At the DFT (PBE) level, an In substitutional on Pb (InPb) in rock-salt PbTe [Fm-3m, No. 225] (1 out of 16) shows a calculated energy separation between the highest filled and lowest empty states of 0.000 eV.
At the rev-vdW-DF2 level, BAs [P6$_{3}$/mmc, No. 194] shows a formation energy from the elements of 0.42 eV per atom.
At the DFT (PBE) level, ordered Sn$_{0.125}$Ge$_{0.875}$ [Amm2, No. 38] shows a density of states within about 0.4 eV of the Fermi energy of 0.080 states/eV per atom.
At the DFT-LDA level, HfZrBr2Cl6 [P1] shows a V/N of 26.1 Å^3/atom.
At the HSE06@PBE level, the (010) surface of ordered Ge$_{0.5}$Si$_{0.5}$O$_{2}$ [Cmmm, No. 65] (9.2 Å slab) shows a calculated lowest direct band-gap energy E$_{dir}$ of 3.953 eV.
According to DFT (PBEsol), a neutral missing Ca atom (VCa) in CuCaP [P6$_{3}$/mmc, No. 194] (24-atom supercell, referenced to the pure elements) has an E$_{form}$ of 3.58 eV.
At the DFT (PBE) level, WV$_{2}$RuO$_{10}$ [Pmn2$_{1}$, No. 31] shows a formation energy from the elements of -1.84 eV per atom.
According to DFT (PBE), the (11-20) surface of BiPt$_{2}$Y$_{2}$Sb [R3m, No. 160] (7.1 Å slab) (remark: doubtful) has a vacuum work function of 3.71 eV.
According to DFT (PBEsol), the (100) surface of ordered ZnSe$_{0.8}$Te$_{0.2}$ [I-4m2, No. 119] (8.1 Å slab) has a calculated band-gap energy of 1.60 eV.
At the DFT (r2SCAN) level, the (100) surface of ThBi2 [P4/nmm] (9.0 Å film) shows a surface energy per unit area of 0.89 J/m2.
According to DFT (PBEsol), ordered PdGe$_{0.5}$Si$_{0.5}$ [P4/mmm, No. 123] has a density of states within about 0.2 eV of the Fermi energy of 0.521 states/eV per atom.
According to PBE0@PBE, a film, in (010) orientation, of CaF$_{2}$ (with a thickness of about 8 Å) has a calculated lowest direct band-gap energy E$_{dir}$ of 8.719 eV.
At the DFT (PBEsol) level, HgZn5S3Se3 [P3m1] shows a calculated maximum bandgap in the neighbourhood of the Fermi energy of 0.790 eV and a calculated energy separation between the highest filled and lowest empty states of 0.790 eV.
At the PBE+D3(BJ) level, the (11-20) surface of ordered Mg$_{0.5}$Zn$_{0.5}$S$_{0.5}$Se$_{0.5}$ [R3m, No. 160] (10.0 Å slab) shows an ionization potential of 5.89 eV.
At the DFT (PBEsol) level, a film, in (110) orientation, of MgSiN$_{2}$ (approximately 10 Å thick, indexed in the ordered unit cell, with Be on the outermost Mg sites) shows an avg. NN distance r$_{NN}$ of 1.764 angstrom, a geometric thickness (center to center of the outermost atoms) of 8.170 angstrom and a separation between a replacement atom and the closest atom in the rest of the thin film of 1.644 angstrom.
At the DFT-LDA level, Pt$_{3}$SnS$_{2}$Se$_{6}$ [P3m1, No. 156] shows a density of states within about 0.4 eV of the Fermi energy of 0.163 states/eV per atom.
At the DFT (r2SCAN) level, the (0001) surface of hcp Ni (12.1 Å slab) (remark: doubtful: the cells may be in different spin or electronic states, so their differences needn't come from the stated change) shows a vacuum work function of 5.26 eV. Experimentally, Ni (Fm-3m) has a work function of 4.9 eV (approximate value, surface cleanliness uncertain).
According to DFT (PBE), Al$_{2}$NP [P3m1, No. 156] has a V/N of 15.2 Å^3/atom.
At the DFT (PBEsol) level, ordered Al$_{0.75}$Ga$_{0.25}$P$_{0.25}$As$_{0.5}$Sb$_{0.25}$ [Cm, No. 8] shows a V/N of 23.6 Å^3/atom.
At the DFT (r2SCAN) level, Cu substituting for Li (site 2 of 2) in Li2ZrTeO6 [R3] (1 in 8) shows a length of lattice vector a of 5.193 angstrom, a c of 13.88 angstrom, an average nearest-neighbor distance at the 3-coordinate dopant site of 1.969 angstrom and a relative change in volume per atom of 0.850 %.
At the vdW-DF-C09 level, NbYO$_{4}$ [P2$_{1}$, No. 4] shows a direction-averaged hole mass m$_{h}$ (harmonic mean) of 1.723 m₀.
At the SevenNet-l3i5 (machine-learned potential) level, ZrCe$_{2}$O$_{6}$ [P-3m1, No. 164] shows a V/N of 12.8 Å^3/atom.
According to rev-vdW-DF2, a free-standing 2D crystal of WSSe [P-3m1, No. 164] (1L) has a calculated band-gap energy of 1.77 eV. When WSSe (P3m1) is measured, the optical gap is 1.9 eV (film, 1 layer, 0 K, photoluminescence).
According to r²SCAN+D3(BJ), a free-standing 2D crystal of ordered W$_{0.5}$Mo$_{0.5}$STe [Cm, No. 8] (2-layer) has an avg. NN distance r$_{NN}$ of 2.513 angstrom, a geometric thickness (center to center of the outermost atoms) of 9.963 angstrom and an average interlayer distance d of 6.596 angstrom.
According to DFT (r2SCAN), a free-standing 2D crystal of 2H-WTe$_{2}$ (2-layer) has a conduction band minimum below the vacuum level of 3.62 eV.
At the HSE06@PBE level, a Si substitutional on B (SiB) in KBBF (Be$_{2}$KBO$_{3}$F$_{2}$) (1 out of 4) shows a calculated maximum bandgap in the neighbourhood of the Fermi energy of 3.053 eV, a calculated energy separation between the highest filled and lowest empty states of 3.016 eV, a net spin magnetic moment per cell of 1 μ_B and a maximum local spin moment of 0.265 μ_B. Experimentally, undoped Be2KBO3F2 (R32) has an optical gap of 9.7 eV (7 K, lowest).
According to DFT (PBEsol), a neutral Ge self-interstitial ($\mathrm{Ge_{i}}$) in ordered Ge$_{0.125}$Si$_{0.875}$ [R3m, No. 160] (calculated in a cell of 32 atoms) has a maximum host-atom displacement of 1.448 angstrom.
According to MACE-MPA-0 (machine-learned potential), Sn$_{2}$GeCSi$_{4}$O$_{16}$ [C2, No. 5] has a G$_{H}$ of 27.86 GPa, a VRH Young's modulus of 60.45 GPa, a frequency of the highest optical mode at Γ in the computed cell of 1075 1/cm and a mixing enthalpy with respect to C2 SnGeSi$_{2}$O$_{8}$ and C2 SnCSi$_{2}$O$_{8}$ of -0.184 meV/atom.
According to DFT (PBE), the (10-10) surface of β-Sn$_{3}$N$_{4}$ (7.6 Å slab) (remark: doubtful: it includes the strain energy of another functional's geometry) has a surface energy per unit area of 1.21 J/m2.
According to DFT (PBE), a Cd substitutional on Ga (CdGa) in Sc$_{2}$GaN$_{3}$ [P-3m1, No. 164] (1 out of 4) (remark: doubtful) has a net spin magnetic moment per cell of 0.290 μ_B and a maximum local spin moment of 0.026 μ_B.
According to PET-OMat-S+D3(BJ) (machine-learned potential), a Ga substitutional on Al (GaAl) (site 1 of 3) in ordered In$_{0.5}$Al$_{0.5}$N [P3m1, No. 156] (1 out of 9) has a substitution energy of 1.67 eV.
At the vdW-DF level, a neutral Zr antisite on the W site (ZrW) in WZrSi [P31m, No. 157] (calculated in a cell of 27 atoms) shows a density of states within about 0.4 eV of the Fermi energy of 0.767 states/eV per atom.